DFT results

[DFT-r2SCAN] CaHfO3 [Imma]: cell volume per atom = 12.8 Å³/atom
[PET-OMat-S (machine-learned potential)] CsVBr6 [C2/m]: cell volume per atom = 38.7 Å³/atom
[DFT-HSE06] LaMnSbO6 [P312]: cell volume per atom = 13.1 Å³/atom
[DFT-r2SCAN] TiTa2Ru3 [P4/mmm]: cell volume per atom = 15.3 Å³/atom
[DFT-r2SCAN] ZrTa2Ga4 [I4/mmm]: cell volume per atom = 16.9 Å³/atom
[DFT-r2SCAN] LaAgCdSb2 [P3m1], at 3 GPa: cell volume per atom = 27.4 Å³/atom
[DFT-r2SCAN] ZrPdZnIn [Imm2]: cell volume per atom = 17.8 Å³/atom
[AM05] MgCdSSe [Pmm2], at 0.5 GPa: cell volume per atom = 25.3 Å³/atom
[DFT-PBEsol] Cs2CdS2 [Ibam]: cell volume per atom = 33.7 Å³/atom
[DFT (LDA)] TiNi6Si4 [P-6m2]: cell volume per atom = 11.4 Å³/atom
[DFT-r2SCAN] Ti4TaCo3 [P4/mmm]: cell volume per atom = 14.0 Å³/atom
[DFT-PBEsol] W-phase MgYZn2: cell volume per atom = 19.1 Å³/atom
[MS0] Pt4GeSi [P4/mmm]: cell volume per atom = 15.6 Å³/atom
[PET-OMAD-S (machine-learned potential)] Mg2Zn3Se5 [I-4m2]: cell volume per atom = 23.8 Å³/atom
[vdW-DF-cx] Pb2Zn3Se3Te2 [R3m]: cell volume per atom = 31.3 Å³/atom
[r²SCAN+SOC] In4PSb3 [R3m]: cell volume per atom = 32.7 Å³/atom
[BEEF-vdW] Fe3Ge [Fm-3m]: cell volume per atom = 11.9 Å³/atom [lab value: Fe3Ge (P63/mmc): volume = 12.21 Å³/atom (diffraction)]
[PET-MAD-S 1.6 (machine-learned potential)] Al2PSb [P3m1], at 2 gigapascals: cell volume per atom = 24.1 Å³/atom
[DFT-r2SCAN] Li6SbAs [P4/mmm], 1 + 1 superlattice: cell volume per atom = 15.8 Å³/atom
[SCAN+rVV10] ZnHfN2 [I4_1/amd]: cell volume per atom = 11.1 Å³/atom
[mBEEF] BaRh3B2 [P6/mmm], (0001)-plane biaxial strain: -1%: cell volume per atom = 13.7 Å³/atom
[DFT-HSE06] Ca3GaN [Pm-3m]: cell volume per atom = 23.1 Å³/atom
[DFT (LDA)] Mg2Zn3STe4 [R3m]: cell volume per atom = 28.0 Å³/atom
[optPBE-vdW] In3PAsSb [P3m1]: cell volume per atom = 31.2 Å³/atom
[HSE03] Mn4Rh4BiSb3 [P-43m]: cell volume per atom = 19.6 Å³/atom
[DFT-r2SCAN] ScAl2N3 [I-4m2], at 5 gigapascals: cell volume per atom = 11.4 Å³/atom
[HISS] Ge3C [P6_3mc]: cell volume per atom = 16.7 Å³/atom
[BEEF-vdW] Ag2HgSnS2Se2 [Fmm2], +2.4% biaxial strain in the (001) plane: cell volume per atom = 28.5 Å³/atom
[GFN1-xTB (tight binding)] B2NP [Pmc2_1]: cell volume per atom = 8.8 Å³/atom
[DFT-r2SCAN] TaNi2 [Cmmm]: cell volume per atom = 12.8 Å³/atom [lab value: TaNi2 (I4/mmm): volume = 13.11 Å³/atom (diffraction)]
[DFT-PBEsol] Cs2MgBrClI2 [Immm]: cell volume per atom = 37.4 Å³/atom
[DFT-r2SCAN] Co2GaBiO6 [R3] (remark: not the ground state): cell volume per atom = 10.6 Å³/atom